Cd2SSe in No. 115 | PET-OMAD-S (machine-learned potential) | C44 21.59 GPa | polycrystalline Poisson's ratio ν (Hill average) 0.375 | polycrystalline longitudinal elastic wave velocity v_l 3.769 km s⁻¹ | isotropic aggregate V_S 1.687 km s⁻¹ | Θ_D (elastic) 190.3 K
1T-HfSe2 in P-3m1 | LDA | C44 15.85 GPa | polycrystalline Poisson's ratio ν (Hill average) 0.209
ZrN in No. 225, in the unit cell of InN | PBEsol | C44 117.3 GPa; vs experimental value: unstrained ZrN (rock salt, Fm-3m): C44 138 GPa
TaNbCo6 in No. 123 | SevenNet-0 (machine-learned potential) | C44 81.14 GPa
FeIr3Ni2Si3 in No. 156 | MACE-MPA-0 (machine-learned potential) | C44 29.33 GPa | polycrystalline Poisson's ratio ν (Hill average) 0.410 | polycrystalline longitudinal elastic wave velocity v_l 4.806 km s⁻¹ | isotropic aggregate V_S 1.879 km s⁻¹ | Θ_D (elastic) 262.9 K
TiWNbC2 in No. 160 | PET-OMat-S (machine-learned potential) | C44 115.4 GPa | polycrystalline Poisson's ratio ν (Hill average) 0.266 | polycrystalline longitudinal elastic wave velocity v_l 6.529 km s⁻¹ | isotropic aggregate V_S 3.684 km s⁻¹ | Θ_D (elastic) 529.0 K
Cu2InGaO4 in No. 164, in the unit cell of Cu2InAlO4 | MACE-MPA-0 (machine-learned potential) | C44 16.50 GPa | polycrystalline Poisson's ratio ν (Hill average) 0.383 | polycrystalline longitudinal elastic wave velocity v_l 5.557 km s⁻¹ | isotropic aggregate V_S 2.418 km s⁻¹ | Θ_D (elastic) 352.6 K
MnCoAs in No. 129 | MACE-MPA-0 (machine-learned potential) | C44 40.16 GPa | polycrystalline Poisson's ratio ν (Hill average) 0.306 | polycrystalline longitudinal elastic wave velocity v_l 4.967 km s⁻¹ | isotropic aggregate V_S 2.625 km s⁻¹ | Θ_D (elastic) 365.1 K
Li2SbNbS6 in No. 148 | SevenNet-l3i5 (machine-learned potential) | C44 21.07 GPa
Cu2PdH2 in I4/mmm | SevenNet-0 (machine-learned potential) | C44 35.70 GPa | polycrystalline Poisson's ratio ν (Hill average) 0.406 | polycrystalline longitudinal elastic wave velocity v_l 4.411 km s⁻¹ | isotropic aggregate V_S 1.752 km s⁻¹ | Θ_D (elastic) 281.1 K
Zr8O13 in No. 148 | MACE-MPA-0 (machine-learned potential) | C44 40.64 GPa | polycrystalline Poisson's ratio ν (Hill average) 0.409 | polycrystalline longitudinal elastic wave velocity v_l 6.084 km s⁻¹ | isotropic aggregate V_S 2.385 km s⁻¹ | Θ_D (elastic) 329.6 K
KGdIr2S6 in No. 123 | PET-OMat-S (machine-learned potential) | C44 22.30 GPa | polycrystalline Poisson's ratio ν (Hill average) 0.362 | polycrystalline longitudinal elastic wave velocity v_l 4.648 km s⁻¹ | isotropic aggregate V_S 2.162 km s⁻¹ | Θ_D (elastic) 265.4 K
Pt in No. 225 | LAK | C44 31.71 GPa | polycrystalline Poisson's ratio ν (Hill average) 0.430 | polycrystalline longitudinal elastic wave velocity v_l 3.522 km s⁻¹ | isotropic aggregate V_S 1.232 km s⁻¹ | Θ_D (elastic) 165.3 K; vs experimental value: C44 76.5 GPa (fcc), Poisson's ratio 0.39 (298 K, annealed), longitudinal speed of sound 4.15 km/s, transverse speed of sound 1730 m/s, or 1.73 km/s (293 K), Debye temperature 240 K (compiled low-temperature limit)
Ta2NbP3 in P-62m | PET-OMat-S (machine-learned potential) | C44 68.81 GPa | polycrystalline Poisson's ratio ν (Hill average) 0.389 | polycrystalline longitudinal elastic wave velocity v_l 4.957 km s⁻¹ | isotropic aggregate V_S 2.115 km s⁻¹ | Θ_D (elastic) 271.6 K
CoHf2 in No. 225 | PBE | C44 7.62 GPa | polycrystalline Poisson's ratio ν (Hill average) 0.410
Mn2SSe in No. 156 | PET-OMat-S (machine-learned potential) (remark: not the ground state) | C44 16.06 GPa | polycrystalline Poisson's ratio ν (Hill average) 0.344 | polycrystalline longitudinal elastic wave velocity v_l 4.476 km s⁻¹ | isotropic aggregate V_S 2.185 km s⁻¹ | Θ_D (elastic) 252.3 K
Hg2STe in No. 156 | PET-MAD-S 1.6 (machine-learned potential) | C44 11.09 GPa | polycrystalline Poisson's ratio ν (Hill average) 0.359 | polycrystalline longitudinal elastic wave velocity v_l 2.837 km s⁻¹ | isotropic aggregate V_S 1.330 km s⁻¹ | Θ_D (elastic) 142.3 K
InAl3O6 in No. 146 | SevenNet-0 (machine-learned potential) | C44 84.47 GPa | polycrystalline Poisson's ratio ν (Hill average) 0.287 | polycrystalline longitudinal elastic wave velocity v_l 8.046 km s⁻¹ | isotropic aggregate V_S 4.397 km s⁻¹ | Θ_D (elastic) 684.2 K
CeLaFe2Pb2 in P4mm | PET-OMat-S (machine-learned potential) | C44 4.61 GPa
Re3MoO12 in No. 123 | PET-OMAD-S (machine-learned potential) | C44 69.94 GPa | polycrystalline Poisson's ratio ν (Hill average) 0.272 | polycrystalline longitudinal elastic wave velocity v_l 7.878 km s⁻¹ | isotropic aggregate V_S 4.407 km s⁻¹ | Θ_D (elastic) 616.8 K
In3La in No. 123, in the unit cell of Li3La | r²SCAN | C44 15.32 GPa | polycrystalline Poisson's ratio ν (Hill average) 0.292 | polycrystalline longitudinal elastic wave velocity v_l 3.275 km s⁻¹ | isotropic aggregate V_S 1.775 km s⁻¹ | Θ_D (elastic) 194.6 K; vs experimental value: unstrained In3La (AuCu3 type, Pm-3m): Debye temperature 170 K (calorimetric, specific heat)
SrNbRu2Si2 in P4mm | MACE-MPA-0 (machine-learned potential) | C44 19.96 GPa | polycrystalline Poisson's ratio ν (Hill average) 0.331 | polycrystalline longitudinal elastic wave velocity v_l 4.734 km s⁻¹ | isotropic aggregate V_S 2.381 km s⁻¹ | Θ_D (elastic) 293.5 K
rock-salt TiC in No. 225 | PBE | C44 170.0 GPa | polycrystalline Poisson's ratio ν (Hill average) 0.210 | polycrystalline longitudinal elastic wave velocity v_l 10.02 km s⁻¹ | isotropic aggregate V_S 6.074 km s⁻¹ | Θ_D (elastic) 922.2 K; vs experimental value: C44 180.9 GPa (single crystal, 298 K), Poisson's ratio 0.187, longitudinal speed of sound 10.12 km/s (ceramic, ultrasonic pulse-echo), transverse speed of sound 6.1 km/s (ceramic, 96% dense, pulse-echo ultrasonic), Debye temperature 845 K (calorimetric)
wurtzite AlAs | GFN1-xTB (tight binding) | C44 22.07 GPa | polycrystalline Poisson's ratio ν (Hill average) 0.321 | calculated Vickers hardness (empirical relation) 4.142 GPa | polycrystalline longitudinal elastic wave velocity v_l 5.159 km s⁻¹ | isotropic aggregate V_S 2.652 km s⁻¹ | Θ_D (elastic) 317.0 K; vs experimental value: AlAs (F-43m): Poisson's ratio 0.27, longitudinal speed of sound 5.7 km/s (approximate, derived from GaAs/AlAs superlattice line frequencies with elastic model, along growth axis, Raman folded acoustic phonons); AlAs (sphalerite, F-43m): Debye temperature 417 K; AlAs (zincblende, F-43m): hardness 505 kgf/mm²